Simulation summary

GeSb₂Te₄ (GST124), free-standing 2D crystal, in-plane uniaxial ε = +1%, ⊥ shortest lattice translation, other dimensions kept constant
functional: HSE06@PBE
remark: doubtful
ionisation energy: 4.71 eV

GaS (gallium(II) sulfide) (P6̄m2), biaxially strained by +3% in the (0001) plane
functional: PBE+D3(BJ)
remark: doubtful
mean electronic dielectric constant ε_∞: 6.763
n_avg (long-wavelength limit, mean over directions): 2.601
measured: unstrained GaS (P63/mmc): refractive index = 2.715 (at 633 nm); unstrained GaS (hexagonal, P63/mmc): electronic permittivity = 5.3 (along c)

CuCo2AlO4 (C2/m)
functional: GGA-PBE
density of states within about 0.2 eV of the Fermi energy: 0.344 states/eV per atom

ZrTi₃O₈ (C222), uniaxial strain ∥ [010]: +1%
functional: GGA-PBE
longest Ti–neighbour distance in the first coordination sphere: 2.099 angstrom
mean ε_trans: -0.305 %

SrZrC4 (C2/m)
functional: GGA-PBE
volume: 14.4 Å3/atom

Sn₂PtSe₆ (P3̄m1), at 6 GPa
functional: PBE+D3(BJ)
cell parameter a: 3.777 angstrom
cell length c: 15.38 angstrom
ρ_calc: 7.922 g/cm3
mean distance to the closest neighbouring atom: 2.632 angstrom
shortest Se–neighbor distance in the first coordination shell: 2.510 angstrom
longest Se–neighbour distance in the first coordination sphere: 2.693 angstrom

RbAu3Se2 (P-3m1), +1.2% biaxial strain in the (0001) plane
functional: GGA-PBEsol
total (electronic + ionic) dielectric constant: 11.1

ε-titanium hydride (I4/mmm), biaxially strained by -1.6% in the (001) plane
functional: vdW-DF2
remark: without LO-TO splitting
ω_max(Γ): 1284 cm⁻¹

ZnTe (zinc telluride) (P6₃mc), biaxially strained by -2% in the (0001) plane
functional: GGA-PBEsol
ε_zz (z normal to the (0001) plane): 1.240 %

AlN (aluminum nitride) (Fm3̄m)
functional: GGA-PBE
calculated smallest direct gap: 5.415 eV
measured: AlN (F-43m): smallest direct gap = 5.93 eV (film, spectroscopic ellipsometry)

MoO2Br2, sheet
functional: HSE06@PBE
calculated smallest direct gap: 2.714 eV

marcasite-type ruthenium diarsenide
functional: r²SCAN
volume: 16.9 Å3/atom
measured: volume = 16.61 Å³/atom (diffraction)

WPI (P6̄m2)
functional: DFT-LDA
volume: 19.6 Å3/atom

TiGe (F-43m)
functional: r²SCAN
remark: without LO-TO splitting
ω_max(Γ): 260 cm⁻¹

theta-TaN (P-6m2)
functional: PET-MAD-S 1.6 (machine-learned potential)
remark: without LO-TO splitting
ω_max(Γ): 502 cm⁻¹

Cd₃HgTe₄ (Cm), ε_biax = +2% in the (100) plane, all other strains zero
functional: DFT-LDA
remark: doubtful: the gap is so narrow that the bands may be crossed or inverted
calculated energy band gap: 0.08 eV
measured: Cd0.75Hg0.25Te (alloy, F-43m): optical gap = 1.03 eV (film, electrodeposited, annealed at 300 C, optical absorption)

Zn7S2Se5 (R3m), +2.25% uniaxial strain along [0001]
functional: SevenNet-l3i5 (machine-learned potential)
strain energy per atom: 3.101 meV per atom
applied uniaxial stress (σ > 0 for tension): 1.980 GPa

SnPt₂S₂Te₃Se, free-standing 2D crystal, +2.4% uniaxial strain along the shortest lattice vector
functional: r2SCAN+rVV10
remark: doubtful
ionisation energy: 5.59 eV

Ta₂O₅ (tantalum pentoxide) (Cmmm), ε_biax = -1.5% in the (010) plane, all other strains zero
functional: HSE06@PBE
calculated smallest direct gap: 4.703 eV
measured: unstrained Ta2O5 (Amm2): band gap = 4.0 eV (powder, diffuse reflectance)

W2S3Se, sheet
functional: GGA-PBE
calculated smallest direct gap: 1.745 eV

GeSc₂TiO₆ (R3), biaxially strained by +2% in the (0001) plane
functional: DFT-LDA
volume: 11.5 Å3/atom

Ti4GeSi7 (C2), +1% uniaxial strain along [001]
functional: GGA-PBEsol
remark: doubtful: the average over energy may be far from the value at the Fermi level itself, and can even change the other way
density of states within about 0.4 eV of the Fermi energy: 0.359 states/eV per atom

AlB7As8 (Imm2)
functional: PBE+D3(BJ)
volume: 18.5 Å3/atom

antifluorite lithium sulfide
functional: GGA-PBE
bulk elastic modulus: 41 GPa
measured: bulk modulus = 52 GPa

Mg₅ZnO₆ (C2/m), uniaxial strain ∥ [100]: -2.4%
functional: GGA-PBEsol
cell parameter a: 12.69 angstrom
b lattice parameter: 3.007 angstrom
cell length c: 6.000 angstrom
ρ_calc: 4.212 g/cm3
mean distance to the closest neighbouring atom: 2.057 angstrom
shortest Zn–neighbor distance in the first coordination shell: 2.077 angstrom

VCuBr₂F (P2/m)
functional: rSCAN
maximum site-projected spin moment: 2.563 Bohr magnetons

Zr₂Mo₂InTe₈ (Imm2), biaxially strained by +1% in the (001) plane
functional: GGA-PBE
cell parameter a: 7.893 angstrom
b lattice parameter: 8.433 angstrom
cell length c: 11.47 angstrom
ρ_calc: 6.570 g/cm3
mean distance to the closest neighbouring atom: 2.768 angstrom
shortest Mo–neighbor distance in the first coordination shell: 2.699 angstrom

PtSSe (P3̄m1), P3̄m1 ordered phase, 25% dissimilar pairs
functional: DFT-LDA
remark: doubtful: it includes the strain energy of another functional's geometry
relative energy vs. the P3m1 ordering with 25% heteroatomic pairs: 4.998 meV per atom

MgZnW₂O₈ (P2), uniaxial strain ∥ [001]: -2.4%
functional: HSE06@PBE
calculated smallest direct gap: 5.009 eV

GeTeSe4 (Cmmm)
functional: GGA-PBEsol
longest Ge–neighbour distance in the first coordination sphere: 2.617 angstrom

HfTiV₂O₈ (Cmm2)
functional: GGA-PBEsol
E_f: -2.88 eV/atom

Cd6SSe2Te3 (Cm), -2.25% biaxial strain in the (001) plane, other dimensions held
functional: GGA-PBE
calculated energy band gap: 0.31 eV